Simulation summary

We ran DFT (LDA) on orthorhombic B5PAs2Sb2 (space group Imm2, #44) and found that its calculated minimum direct energy gap is 0.983 eV.
We ran GW (G0W0 from r2SCAN) on SbSe2S3F (space group P1) (on the lattice of AsSe2S3F) and found that its calculated minimum direct energy gap is 1.826 eV.
We ran GW (G0W0 from PBEsol) on tetragonal ordered K2S0.5Se0.5 (space group P4/mmm, #123) and found that its calculated minimum direct energy gap is 3.712 eV.
We ran hybrid DFT (HSE06) on Pb4Zn2S3Se3 (space group P3m1) and found that its calculated minimum direct energy gap is 1.958 eV.
We ran PBEsol+D3(BJ)-ATM on cubic MgHfIrAl (space group F-43m, #216) and found that its calculated minimum direct energy gap is 1.410 eV.
We ran DD-r2SCANH on monoclinic Cs2CaCd2Se4 (space group C2/m, #12) and found that its calculated minimum direct energy gap is 3.225 eV.
When rhombohedral KInC2O6 (space group R-3, #148) (under biaxial strain of +1.6% in the (0001) plane) is calculated with DFT-PBEsol, the calculated minimum direct energy gap is 3.951 eV.
When B3 AlSb is calculated with r2SCAN+D3(BJ), the calculated minimum direct energy gap is 2.046 eV. Measurements on it find a smallest direct gap of 2.39 eV (extrapolated to 0 K).
We ran hybrid DFT (HSE06) on AlInTeS5 (space group P1) (on the lattice of InGaTeS5) and found that its calculated minimum direct energy gap is 3.137 eV.
When rhombohedral ordered AlAs0.4P0.6 (space group R3m, #160) (under biaxial strain of +1.5% in the (0001) plane) is calculated with DD-r2SCANH, the calculated minimum direct energy gap is 3.196 eV.
We ran hybrid DFT (HSE06) on tetragonal AuCu2SbS4 (space group I-42m, #121) (+2% strain applied along the [001] axis) (remark: doubtful) and found that its calculated minimum direct energy gap is 0.542 eV.
When tetragonal TiSiO4 (space group I41/a, #88) is calculated with DFT (r2SCAN), the calculated minimum direct energy gap is 2.953 eV.
We ran vdW-DF-cx on monoclinic Sn2PtS4Se2 (space group C2/m, #12) (under biaxial strain of -0.5% in the (100) plane) and found that its calculated minimum direct energy gap is 1.089 eV.
When tetragonal K3Cd2Cl7 (space group I4/mmm, #139) is calculated with hybrid DFT (HSE06), the calculated minimum direct energy gap is 4.384 eV.
We ran hybrid DFT (HSE06) on orthorhombic CdHg2S3 (space group Imm2, #44) (lattice fixed to that of MgHg2S3) and found that its calculated minimum direct energy gap is 0.992 eV.
We ran GW (G0W0 from r2SCAN) on rhombohedral ordered Hf0.5Zr0.5RhSb (space group R3m, #160) and found that its calculated minimum direct energy gap is 1.968 eV.
We ran MS2 on tetragonal MgBeGe2P4 (space group I-4, #82) (under biaxial strain of +2% in the (110) plane) and found that its calculated minimum direct energy gap is 1.568 eV.
We ran hybrid DFT (HSE06) on rhombohedral MgBi2HfO6 (space group R3, #146) and found that its calculated minimum direct energy gap is 4.453 eV.
We ran hybrid DFT (HSE06) on ScInGa2N4 (space group R-3m) and found that its calculated minimum direct energy gap is 3.061 eV.
We ran DD-RSH-CAM on monoclinic Ba3MoO6 (space group C2/m, #12) and found that its calculated minimum direct energy gap is 4.780 eV.
When monoclinic Ca2SnF8 (space group C2/m, #12) is calculated with hybrid DFT (HSE06), the calculated minimum direct energy gap is 7.168 eV.
When rhombohedral ordered CoPSe0.25S0.75 (space group R3, #146) (under biaxial strain of +2.4% in the (10-10) plane) is calculated with hybrid DFT (HSE06), the calculated minimum direct energy gap is 2.151 eV.
We ran hybrid DFT (HSE06) on rock-salt YN (space group Fm-3m) (-3% uniaxial strain along [001]) and found that its calculated minimum direct energy gap is 1.403 eV, its strain-induced change in total energy is 13.88 meV per atom and its tension-positive uniaxial stress is -10.74 GPa. When unstrained YN (Fm-3m) is measured, the smallest direct gap is 1.45 eV (powder, optical absorption edge).
We ran hybrid DFT (HSE06) on monoclinic ScAlO3 (space group P21/m, #11) (under biaxial strain of +1.5% in the (100) plane) and found that its calculated minimum direct energy gap is 6.805 eV.